{"compound": "Al3Zr4", "space_group": "P6/mmm, #191", "system": "biaxially strained by -1.2% in the (0001) plane", "method": "r²SCAN", "V/N [Å3/atom]": 19.4}
{"compound": "FeNi", "space_group": "P4mm, #99", "system": "biaxially strained by -0.5% in the (001) plane", "method": "GGA-PBE", "V/N [Å3/atom]": 11.3, "measured": "unstrained FeNi (P4/mmm): volume = 11.49 Å³/atom (diffraction)"}
{"compound": "VZrCN", "space_group": "P4/mmm, #123", "method": "MACE-MPA-0 (machine-learned potential)", "V/N [Å3/atom]": 10.8}
{"compound": "GaInAs2", "space_group": "Cm, #8", "method": "GGA-PBE", "V/N [Å3/atom]": 26.7}
{"compound": "Ga3Al2AsSb4", "space_group": "Cm", "system": "-3% biaxial strain in the (001) plane", "method": "GGA-PBEsol", "V/N [Å3/atom]": 26.6}
{"compound": "Al2InN3", "space_group": "Cmc21, #36", "method": "PET-OMat-S (machine-learned potential)", "V/N [Å3/atom]": 12.1}
{"compound": "BiSb3Te6", "space_group": "R3m, #160", "system": "uniaxial strain ε = +1.2% along [1-100]", "method": "PBE+D3(BJ)", "V/N [Å3/atom]": 32.1}
{"compound": "La2GeSiO7", "space_group": "Cm, #8", "method": "GGA-PBE", "V/N [Å3/atom]": 15.6}
{"compound": "Ge3Si5C4", "space_group": "Pm, #6", "system": "biaxially strained by +2.4% in the (100) plane", "method": "GGA-PBE", "V/N [Å3/atom]": 14.1}
{"compound": "Zn3Co", "space_group": "P42/mnm, #136", "method": "GGA-PBE", "V/N [Å3/atom]": 15.6}
{"compound": "Mg3Ag2CuY3", "space_group": "Amm2, #38", "method": "GGA-PBEsol", "V/N [Å3/atom]": 22.0}
{"compound": "GeSi5N8", "space_group": "Pm, #6", "system": "uniaxial strain ε = +1.5% along [010]", "method": "GGA-PBE", "V/N [Å3/atom]": 11.1}
{"compound": "NiSi", "space_group": "Pmmn", "system": "+1% uniaxial strain along [010]", "method": "GGA-PBEsol", "V/N [Å3/atom]": 11.3, "measured": "unstrained NiSi (Pnma): volume = 12.09 Å³/atom (diffraction)"}
{"compound": "WCu2S2Se2", "space_group": "P2, #3", "method": "rev-vdW-DF2", "V/N [Å3/atom]": 22.7}
{"compound": "BiAsSe2", "space_group": "P3m1, #156", "method": "vdW-DF-cx", "V/N [Å3/atom]": 26.8}
{"compound": "SnGeSiN4", "space_group": "Cm", "system": "+0.5% biaxial strain in the (001) plane", "method": "PET-OMat-S+D3(BJ) (machine-learned potential)", "V/N [Å3/atom]": 10.6}